{"formula": "orthorhombic strontium tin oxide", "sg": "No. 74", "case": "+1.2% strain applied along the [010] axis", "xc": "mTASK", "CBM effective mass [m0]": 0.33}
{"formula": "cubic UNi4Al", "sg": "No. 216", "case": "(001) plane strained biaxially by +3%", "xc": "r2SCAN", "strain energy Es [meV atom⁻¹]": 14.82, "half-trace of the in-plane stress tensor (compression negative) [GPa]": 5.707}
{"formula": "PtMoSe4", "sg": "C2/m", "xc": "GFN1-xTB (tight binding)", "remark": "doubtful: it relaxed to a cell whose proportions differ from the given one's by over 8%", "electronic DOS in a window of about ±0.2 eV centered on the Fermi energy [states/eV per atom]": 0.771}
{"formula": "tetragonal CaTaNbCo3", "sg": "No. 139", "xc": "PBEsol", "vt (polycrystal) [km s⁻¹]": 2.350, "Debye temperature from elastic wave velocities [K]": 314.0}
{"formula": "9R-barium metasilicate", "case": "+1.5% (0001) biaxial strain, out-of-plane dimension fixed", "xc": "SCAN", "CBM effective mass [m0]": 0.41}
{"formula": "coesite (silicon(IV) oxide)", "case": "-1.6% strain applied along the [001] axis", "xc": "PBEsol", "V/N [Å³/atom]": 11.5, "experiment": "unstrained SiO2 (C2/c): volume = 11.39 Å³/atom (diffraction)"}
{"formula": "hexagonal Pd5Mg", "sg": "No. 189", "xc": "HSE06", "formation energy from the elements [eV atom⁻¹]": -0.41}
{"formula": "tetragonal KNa2PO4", "sg": "No. 121", "xc": "PBEsol", "CBM effective mass [m0]": 0.48}
{"formula": "triclinic tetrathiafulvalene (C6H4S4)", "xc": "r2SCAN+D3(BJ)", "V/N [Å³/atom]": 14.2, "experiment": "volume = 14.46 Å³/atom (100 K, diffraction)"}
{"formula": "Ti2MnFeIr2Al2", "sg": "P-4m2", "xc": "r2SCAN+rVV10", "remark": "doubtful", "V/N [Å³/atom]": 13.8}
{"formula": "triclinic C28H24N2O4S4", "sg": "No. 2", "case": "0.5 GPa", "xc": "HSEsol", "calculated band gap [eV]": 1.67}
{"formula": "tetragonal Mg5PrY2", "sg": "No. 139", "case": "4.5 GPa", "xc": "PBEsol", "calculated band gap [eV]": 0.00}
{"formula": "trigonal ordered Hf1.5Ti0.5BiAs", "sg": "No. 164", "case": "P-3m1 ordered phase, 0% dissimilar pairs", "xc": "HSE06", "remark": "doubtful: it includes the strain energy of another functional's geometry", "configurational energy (P3m1 ordering taken as zero) [meV atom⁻¹]": 3.349}
{"formula": "15R-zinc(II) sulfide", "case": "(0001) plane strained biaxially by +1.5%", "xc": "TPSS", "hole eff. mass (directional harmonic avg.) [m0]": 0.419, "experiment": "unstrained ZnS (phase not stated): hole mass = 0.59 m_e"}
{"formula": "CsCl-type RhIn", "case": "+1.5% strain applied along the [111] axis", "xc": "r2SCAN+rVV10", "electronic DOS in a window of about ±0.2 eV centered on the Fermi energy [states/eV per atom]": 0.583, "average Fermi velocity [10⁵ m/s]": 3.901, "strain energy Es [meV atom⁻¹]": 2.266, "longitudinal stress in uniaxial tension (+) or compression (−) [GPa]": 2.980}
{"formula": "La2Ir4GaSi3", "sg": "P-4m2", "xc": "r2SCAN", "electronic DOS in a window of about ±0.2 eV centered on the Fermi energy [states/eV per atom]": 0.569}
{"formula": "GeGaF5", "sg": "C2/c", "case": "on the lattice of SnGaF5", "xc": "r2SCAN", "absorption edge at α = 10 μm⁻¹ [eV]": 5.030, "reflectivity at 589 nm [%]": 5.635, "n(589 nm)": 1.623, "extinction coefficient k at 589 nm": 0.000, "n(193 nm)": 1.676, "extinction coefficient k at 193 nm": 0.271}
{"formula": "tetragonal Mg2BeZn2Te5", "sg": "No. 119", "xc": "PBEsol", "hole eff. mass (directional harmonic avg.) [m0]": 0.316}
{"formula": "orthorhombic AuCu4Mg3Zn", "sg": "No. 42", "xc": "HSE06", "calculated band gap [eV]": 0.00}
{"formula": "monoclinic C5H4Br2OS2", "sg": "No. 15", "case": "1 GPa", "xc": "GW (G0W0@PBE)", "calculated band gap [eV]": 4.14}
{"formula": "orthorhombic CoNi", "sg": "No. 51", "case": "10 GPa", "xc": "HSE06", "calculated band gap [eV]": 0.00}
{"formula": "hexagonal Cd2WVN4", "sg": "No. 187", "xc": "PET-OMat-S (machine-learned potential)", "lowest zone-centre optic mode frequency (negative when imaginary) [cm-1]": 13.58}
{"formula": "trigonal AcFeO6Br", "sg": "No. 149", "xc": "SevenNet-0 (machine-learned potential)", "lowest zone-centre optic mode frequency (negative when imaginary) [cm-1]": 90.16}
{"formula": "orthorhombic FePtNi", "sg": "No. 38", "xc": "TM", "magnetic moment per atom [μ_B/atom]": 1.31}